First-principles data

According to WC, Bi_{Ta} in titanium tantalum oxide TiTaO4 in Cmmm (biaxial ε∥ = -1% on (100) ≡ {110}_tet, doping level 1/4) has a maximum local spin moment of 0.178 μB.
According to PBE+D3(BJ), the tungsten vanadium molybdenum oxide WV2MoO10 in P-4 has a maximum local spin moment of 0.886 μB.
According to PBE+U, rutile MnF2 has a maximum local spin moment of 4.673 μB. Measurements on MnF2 (P42/mnm) find an ordered moment of 5 μB (rutile, for Mn).
At the PBE level, MnSe in R-3m shows a maximum local spin moment of 4.058 μB.
At the PBE level, the (110) surface of VNiSi in F-43m (9.6 Å film) shows a maximum local spin moment of 0.212 μB.
At the r2SCAN level, 2H-BaMnO3 in P6_3/mmc shows a maximum local spin moment of 2.816 μB. Measurements on it find an ordered moment of 1.31 μB (for Mn, 1.7 K, neutron powder diffraction).
At the r2SCAN level, the (100) face of titanium vanadium oxide TiVO4 in Cmmm (thickness t = 6.4 Å) shows a maximum local spin moment of 1.024 μB.
At the PBEsol level, neutral V_{Cl} in vacancy-ordered double perovskite Cs2SnCl6 in Fm-3m (supercell of 36 atoms) shows a maximum local spin moment of 0.288 μB.
At the r2SCAN level, AgCrP2Se6 in C2 shows a maximum local spin moment of 3.079 μB.
At the r2SCAN level, neutral H_{i} in scandium aluminum nitride ScAl2N3 in P-3m1 (supercell of 36 atoms) shows a maximum local spin moment of 0.166 μB.
At the r2SCAN level, N_{O} (site 3 of 4) in ordered Sn0.5Si0.5O2 in Pc (6.25% N-doped) (remark: doubtful) shows a maximum local spin moment of 0.608 μB.
According to LDA, the iron cobalt phosphide FeCoP in P-62m has a maximum local spin moment of 1.724 μB.